## Sn$_3$Ba (space group No. 139)
MACE-MPA-0 (machine-learned potential) results
volume per atom: 32.5 Å^3/atom
experimental value: Sn3Ba (P63/mmc): volume = 30.93 Å³/atom (120 K, diffraction)

## Ni6Ga2N (space group Fm-3m)
MACE-MPA-0 (machine-learned potential) results
volume per atom: 11.1 Å^3/atom

## Mg4PdPtH8 (space group Cmmm)
PBEsol results
remark: doubtful: it relaxed to a cell whose proportions differ from the given one's by over 8%
volume per atom: 8.9 Å^3/atom

## BiSbSi$_2$O$_7$ (space group No. 5)
LDA results
volume per atom: 13.1 Å^3/atom

## Nb4InC2Se (space group P-6m2)
PBEsol results
volume per atom: 14.9 Å^3/atom

## Hf1 Ni1 Si3 Zr1 (space group Pm)
r2SCAN results
volume per atom: 16.0 Å^3/atom

## ScAl2Si2 (space group P-3m1)
LDA results
volume per atom: 17.8 Å^3/atom

## Zr3NiIrPdAl3 (space group P-6)
PET-OMat-S (machine-learned potential) results
volume per atom: 17.2 Å^3/atom

## SiGe$_2$ (space group No. 20)
GAM results
volume per atom: 21.0 Å^3/atom

## ordered CsCdBr$_{2.5}$Cl$_{0.5}$ (space group No. 139)
PET-OMAD-S (machine-learned potential) results
volume per atom: 32.2 Å^3/atom

## Sn4Ge4SeSTe6 (space group P-1)
r2SCAN results
volume per atom: 28.2 Å^3/atom

## ordered ZnSi$_{0.75}$Ge$_{0.25}$O$_3$ (space group No. 146)
HSE06 results
volume per atom: 8.6 Å^3/atom

## CaSrPbBaTe$_4$ (space group No. 10)
TM results
volume per atom: 36.5 Å^3/atom

## CoTaGe (space group No. 62)
PET-OMat-S (machine-learned potential) results
volume per atom: 14.1 Å^3/atom

## NiCr$_2$B$_2$ (space group No. 71)
MACE-MPA-0 (machine-learned potential) results
volume per atom: 8.7 Å^3/atom

## ordered In$_{0.4}$Al$_{0.6}$P$_{0.6}$As$_{0.4}$ (space group No. 8)
PET-OMAD-S (machine-learned potential) results
volume per atom: 23.2 Å^3/atom

## GeSiO4 (space group P-421m)
MACE-MPA-0 (machine-learned potential) results
volume per atom: 8.9 Å^3/atom

## AgZnPS4 (space group I-4)
r2SCAN results
volume per atom: 22.2 Å^3/atom
experimental value: AgZnPS4 (Pna21): volume = 20.59 Å³/atom (diffraction)

## Ag$_3$Pt$_2$Pd$_3$ (space group No. 38)
EAM (force field) results
volume per atom: 15.3 Å^3/atom

## Ta$_3$Hf$_2$Sb$_4$ (space group No. 8)
r2SCAN results
volume per atom: 22.2 Å^3/atom

## LaCr2Si2C (space group P4/mmm)
MACE-MPA-0 (machine-learned potential) results
volume per atom: 14.7 Å^3/atom

## Pd6CuGa5 (space group P2/m)
r2SCAN results
volume per atom: 14.3 Å^3/atom

## GaCd$_2$LiTe$_4$ (space group No. 121)
r2SCAN results
volume per atom: 32.7 Å^3/atom

## ordered Mg$_{0.5}$Hg$_{0.5}$Se (space group No. 15)
PET-OMat-S (machine-learned potential) results
remark: doubtful: it relaxed to a cell whose proportions differ from the given one's by over 8%
volume per atom: 27.7 Å^3/atom

## Ba1 Co1 O8 Te2 (space group C2/m)
HSE06 results
volume per atom: 16.8 Å^3/atom

## PdPb$_3$O$_4$ (space group No. 139)
PBEsol results
volume per atom: 15.7 Å^3/atom

## Al$_2$Cu$_4$Ru (space group No. 107)
PBEsol results
volume per atom: 12.8 Å^3/atom

## Al$_4$NiRh$_2$Ru (space group No. 38)
MACE-MPA-0 (machine-learned potential) results
volume per atom: 13.2 Å^3/atom

## Al$_3$MoTi$_2$Sc$_2$ (space group No. 22)
PET-OMAD-S (machine-learned potential) results
volume per atom: 17.0 Å^3/atom

## Zn$_5$NbZr$_4$ (space group No. 123)
PBEsol results
volume per atom: 17.4 Å^3/atom

## W$_8$Ti (space group No. 139)
SevenNet-0 (machine-learned potential) results
volume per atom: 16.2 Å^3/atom

## BiAg$_6$AsO$_8$ (space group No. 146)
r2SCAN results
volume per atom: 14.3 Å^3/atom